Calculated properties

In4Al2As3Bi3 (space group No. 156)
functional: PET-OMat-S (machine-learned potential)
bulk modulus B0: 38 GPa

In4BAs3Sb2 (space group R3m)
functional: PET-OMat-S (machine-learned potential)
remark: without LO-TO splitting
highest optical phonon frequency at Γ: 560 1/cm

Te2Se (space group No. 160), -2% isotropic strain within the (0001) plane
functional: rev-vdW-DF2
cell volume per atom: 30.1 Å³ per atom

SnBiTe3 (space group No. 148)
functional: r2SCAN+D3(BJ)
cell volume per atom: 35.8 Å³ per atom

Zr3S2Se4 (space group No. 146), at 0.5 GPa
functional: r2SCAN+D3(BJ)
a: 6.472 Å
c-axis lattice parameter: 18.05 Å
crystal density: 4.974 g/cm3
mean nearest-neighbour distance: 2.613 Å
shortest Zr nearest-neighbour distance: 2.557 Å
longest Zr–neighbour distance in the first coordination sphere: 2.692 Å

RuIrGeSi (space group No. 99)
functional: r2SCAN+SOC
enthalpy of formation: -0.26 eV/atom

TaZr2Si3C6 (space group No. 156)
functional: PBEsol
remark: without LO-TO splitting
highest optical phonon frequency at Γ: 771 1/cm

CsLiPtF6 (space group No. 149), lattice parameters set to RbLiPtF6 values
functional: r2SCAN+SOC
computed band gap: 3.00 eV

Ta8AlGaGe2 (space group No. 89)
functional: MS-B86bl
cell volume per atom: 16.7 Å³ per atom

Sc2ZrIn (space group No. 123), (001)-plane biaxial strain: +2%, cell clamped out of plane
functional: PET-OMAD-S (machine-learned potential)
remark: doubtful: it relaxed to a cell whose proportions differ from the given one's by over 8%
energy difference ΔE with respect to the unstrained lattice: 7.119 meV/atom
average of the two in-plane principal stresses (tension taken as positive): 2.486 GPa

Y2ScRh3Ni3In3 (space group No. 44), +0.5% isotropic strain within the (010) plane
functional: HSE06
computed band gap: 0.00 eV

KRbLi2S2 (space group No. 99)
functional: DD-RSH-CAM
computed minimum direct band gap: 4.949 eV

CaZrBi2 (space group No. 12)
functional: HSE06
computed band gap: 0.00 eV

Ba3CaS4 (space group No. 65)
functional: HSE06
computed band gap: 3.08 eV

Ag2HgCl3I (space group No. 1)
functional: r²SCAN
enthalpy of formation: -0.61 eV/atom

Al3As3Si3SeS2 (space group No. 157)
functional: rev-vdW-DF2
remark: doubtful
CBM effective mass: 0.46 m₀

Sr2KTl3O4 (space group No. 8)
functional: rVV10
CBM effective mass: 0.60 m₀

Y2Ir2Zn (space group No. 71)
functional: PBEsol
cell volume per atom: 19.5 Å³ per atom

anatase-type SnO2 (space group I41/amd)
functional: r2SCAN+D3(BJ)-ATM
total-energy difference E − E_Pnma: -72.98 meV/atom

Cu2CoSiSe4 (space group No. 42)
functional: PBEsol
enthalpy of formation: -0.20 eV/atom

CaRhP (space group P63/mmc)
functional: PBEsol
density of states within about 0.2 eV of the Fermi energy: 0.650 states/eV per atom
Hill-averaged shear modulus GH: 32.96 GPa
E_Hill: 88.96 GPa
elastic stiffness coefficient c11: 199.5 GPa
elastic stiffness coefficient c12: 145.2 GPa
elastic stiffness coefficient c13: 52.28 GPa

Li3WO3F3 (space group No. 146)
functional: PET-OMat-S+D3(BJ) (machine-learned potential)
lowest optical phonon frequency at Γ (imaginary shown as negative): 139.6 1/cm

ε-CoSi, ε_[110] = +1.2%, uniaxial
functional: PET-OMat-S (machine-learned potential)
lowest optical phonon frequency at Γ (imaginary shown as negative): 176.6 1/cm

CsRbPdCl4 (space group No. 47)
functional: LC-ωPBE
cell volume per atom: 35.9 Å³ per atom

Ca2PBr (space group R-3m), on the lattice of Ca2PI
functional: PBEsol
bulk modulus B0: 26 GPa

CsRbLi4Bi2 (space group Pmm2)
functional: AM05
cell volume per atom: 32.4 Å³ per atom

Ba2ZnGe (space group No. 160)
functional: PBEsol
elastic stiffness coefficient c44: 3.08 GPa
VRH Poisson's ratio: 0.284

SrTiO3 (space group R-3), -1.5% biaxial strain in the (10-10) plane
functional: HSE06
computed minimum direct band gap: 5.384 eV
measured: unstrained SrTiO3 (cubic perovskite, Pm-3m): smallest direct gap = 3.77 eV (single crystal, 300 K, spectroscopic ellipsometry)

Ta3Cd (space group No. 65)
functional: r²SCAN
remark: without LO-TO splitting
highest optical phonon frequency at Γ: 164 1/cm

La2Ge2S (space group No. 166)
functional: PET-OMAD-S (machine-learned potential)
Hill-averaged shear modulus GH: 16.44 GPa
E_Hill: 45.92 GPa
elastic stiffness coefficient c11: 96.15 GPa
elastic stiffness coefficient c12: 71.08 GPa
elastic stiffness coefficient c13: 58.92 GPa
elastic stiffness coefficient c33: 96.53 GPa

Ag2HgSiSTe3 (space group No. 8)
functional: PBEsol+U
cell volume per atom: 28.1 Å³ per atom

HgBe3S3Se (space group No. 160), ε_[11-20] = -1%, uniaxial
functional: r²SCAN
energy difference ΔE with respect to the unstrained lattice: 0.589 meV/atom
applied uniaxial stress (σ > 0 for tension): -1.083 GPa